Calculated properties

Tl2RuCl2Br4 (C2/m) | HSE | calculated bandgap 1.07 eV
GeI2 (R-3m), sheet, layer number N = 1 | HSE | calculated bandgap 2.80 eV [experimental value: bulk GeI2 (P-3m1): band gap 2.59 eV (optical measurement)]
AuNi3Zn2 (P4/mmm), (110) slab, film thickness 7.9 Å | optPBE-vdW | vacuum work function 4.99 eV
PuO2 (Fm-3m), Cl substituting for O, 1 in 16 | HSE | net spin magnetisation per cell 33 Bohr magnetons | largest single-site spin moment (m_max) 3.803 Bohr magnetons
Au3PdSn6 (P3m1), (11-20) slab, film thickness 6.8 Å | r²SCAN | electronic DOS in a window of about ±0.2 eV centered on the Fermi energy 0.391 states/eV per atom
Fr2O4TaTl (Imm2), neutral missing oxygen atom (V_O) (5-fold site), relative to the pure elements, supercell of 32 atoms | DFT-LDA (remark: doubtful: it includes the strain energy of another functional's geometry) | energy of formation 5.53 eV
Cu6InSi (Pmm2), neutral missing copper atom (V_Cu) (site 3 of 4), supercell of 32 atoms | r²SCAN | electronic DOS in a window of about ±0.4 eV centered on the Fermi energy 0.294 states/eV per atom
Ga4In2S3Te3 (Cm), sheet, 2L | r2SCAN+D3(BJ)-ATM | CBM effective mass 0.28 m_e
Mg3Cd4ZnO8 (Pmm2), F substituting for O (next to 5 Cd and 1 Zn), 12.5% F | HSE | calculated E_LUMO − E_HOMO 0.000 eV
Lu2O6ScY (R3) | RS-DDH | calculated largest eigenvalue gap in the neighborhood of the Fermi level 6.865 eV | calculated E_LUMO − E_HOMO 6.865 eV
Y2Ni2Te (P-6m2), (11-20) surface, 8.0 Å film | HSE | vacuum work function 3.53 eV
CsTlSe2 (I4/mcm) | HSE | calculated bandgap 2.04 eV
CuIrZn6 (Pmm2), neutral iridium antisite on the zinc site (Ir_Zn) (site 3 of 4), relative to the pure elements, supercell of 32 atoms | GGA-PBEsol | energy of formation 0.22 eV
Zr2AuAg (I4/mmm), (100) surface, 4.2 Å film | HSE | vacuum work function 3.61 eV
NaRbSe (P4/nmm), (100) slab, film thickness 7.2 Å | HSEsol | calculated bandgap 2.28 eV
Hf3N4 (R-3m), (11-20) slab, film thickness 5.1 Å | r2SCAN+D3(BJ) | E_surf 2.88 J/m²
S4SnZr (P2_1), (100) slab, film thickness 18.7 Å | mBEEF | electron affinity 6.06 eV
Sc2CrIr5B2 (P4/mbm), V substituting for Cr, 1 in 4 | r²SCAN | substitution energy E_sub -0.83 eV
AlClS (P2_1/m), neutral chlorine interstitial (Cl_i), relative to the pure elements, supercell of 48 atoms | optB88-vdW (remark: doubtful: it includes the strain energy of another functional's geometry) | energy of formation 0.80 eV
YMoO3 (Pnma) | PET-OMat-S (machine-learned potential) (remark: not the ground state) | cell volume per atom 12.8 Å³ per atom
As5Ga3In5Sb3 (Cm), neutral arsenic antisite on the antimony site (As_Sb) (site 1 of 3), supercell of 48 atoms | HSE | calculated E_LUMO − E_HOMO 0.061 eV
GdTe2 (P4/nmm) | GGA-PBEsol (remark: doubtful) | electronic DOS in a window of about ±0.4 eV centered on the Fermi energy 1.328 states/eV per atom
La2MnIr3 (R-3m), neutral La-on-Mn antisite, 24-atom cell | PBEsol+DMFT | largest long-lived d-shell local moment in the paramagnetic state 3.222 Bohr magnetons | largest unscreened (instantaneous) d-shell local moment 3.472 Bohr magnetons
CuMg3Y2 (R-3m) | GGA-PBEsol | electronic DOS in a window of about ±0.4 eV centered on the Fermi energy 0.958 states/eV per atom